Simulation summary

Q: What does LDA give for tetragonal Zn₂SeTe (#115)?
A: The volume is 24.0 Å³ per atom.

Task: estimate the PBEsol result for δ′-niobium nitride.
Answer: volume 10.4 Å³ per atom
As measured, it has a volume of 10.55 Å³/atom (diffraction).

Task: estimate the PBEsol result for MgZnAl4O8 (F-43m).
Answer: static dielectric constant 8.5

Q: What does rVV10 give for fcc copper (-1.6% isotropic strain within the (001) plane)?
A: The resistivity times mean free path, ρλ (in the basal plane) is 6.819 10⁻¹⁶ Ω m², the resistivity times mean free path, ρλ (along c) is 6.697 10⁻¹⁶ Ω m², the energy relative to the unstrained cell is 2.757 meV/atom and the mean in-plane stress, positive in tension is -2.276 GPa.

Task: estimate the rSCAN result for hexagonal La2O2S (P-3m1).
Answer: calculated band gap 3.37 eV

Q: What does WC give for tetragonal AlScN₂ (#123) (uniaxial strain ∥ [110]: +3.6%, transverse dimensions constant)?
A: The electron effective mass is 0.24 electron masses.

Q: What does LDA give for hcp ruthenium?
A: The elastic constant C13 is 213.3 GPa, the elastic constant C33 is 733.4 GPa, the elastic constant C44 is 211.7 GPa, the Poisson's ratio (Hill average) is 0.253, the longitudinal speed of sound in a polycrystal is 7.205 km/s and the transverse speed of sound in a polycrystal is 4.143 km/s.
Experimentally, Ru (P63/mmc) has a C13 of 168.2 GPa (hcp, single crystal, 298 K), a C33 of 624.2 GPa (hcp), a C44 of 189.2 GPa (hexagonal, single crystal, 293 K, ultrasonic), a Poisson's ratio of 0.25 (hcp), a longitudinal speed of sound of 6530 m/s (hcp, 293 K) and a transverse speed of sound of 3740 m/s (hcp).

Task: estimate the r2SCAN result for tetragonal MoGeSi (#129).
Answer: calculated band gap 0.00 eV